Computed values

ScInGa2O6 (R3), -0.75% biaxial strain in the (0001) plane / DFT-PBEsol / calculated VBM–CBM gap 2.9 eV
MoAl2 (I4/mmm) / DFT (r2SCAN) (remark: without LO-TO splitting) / highest phonon wavenumber at q = 0 (without LO–TO splitting) 316 cm^-1
hexagonal chromium disilicide, under biaxial strain of -2.25% in the (0001) plane, other dimensions fixed / SevenNet-0 (machine-learned potential) / E_strain 17.24 meV/atom / average in-plane normal stress (+ tensile, − compressive) -11.13 GPa
rhombohedral aluminium carbide / hybrid DFT (HSE06) / calculated VBM–CBM gap 2.2 eV; vs expt.: band gap = 2.0 eV (approximate value)
MgCu2-type Ni2Y / DFT (LDA) / bulk modulus 146 GPa
LiLu4AlS8 (F-43m) / HSE06@PBE / calculated VBM–CBM gap 2.2 eV
ordered Cd0.5Mg0.5F2 (Cmmm) / PET-OMat-S (machine-learned potential) / Hill shear modulus 30.17 GPa / polycrystalline Young's modulus (Hill) 80.83 GPa / Poisson's ratio (Voigt–Reuss–Hill average) 0.340 / isotropic aggregate V_P 5.382 km s⁻¹ / aggregate shear-wave velocity V_S 2.651 km s⁻¹ / θ_D from the mean sound velocity 370.2 K
3C-silicon carbide / PET-OMat-S+D3(BJ) (machine-learned potential) / total-energy difference E − E_P3m1 -4.93 meV/atom
ordered In0.5Ga0.5P (Pmn2_1), under biaxial strain of -2.25% in the (001) plane, other dimensions fixed / optB88-vdW / calculated minimum direct energy gap 0.918 eV; vs expt.: unstrained In0.5Ga0.5P (alloy, F-43m): band gap = 1.9 eV (295 K)
GeSi3O8 (Cmmm), +0.8% biaxial strain in the (001) plane / DFT-PBEsol / static ε_r 12
Hf2TiVN4 (P2/m), -2.4% biaxial strain parallel to (001) / HSEsol / calculated VBM–CBM gap 0.0 eV
ordered Ge0.5SiSn0.5C (Cm) / DFT-PBEsol / volume 15 Å³ per atom
BiGeSbTe4 (I-4m2) / DFT-PBE / volume 34 Å³ per atom
orthorhombic zinc silicon nitride, [100] axis strained uniaxially by +1% / DFT-PBE / volume 11 Å³ per atom
Co3PdPt3 (R3) / EAM (force field) / wavenumber of the lowest-lying optical phonon at the Brillouin zone centre (negative if imaginary) 93.44 cm^-1
LuNbO4 (lutetium niobate) (P-4m2), at 5 gigapascals / DFT-PBE / volume 11 Å³ per atom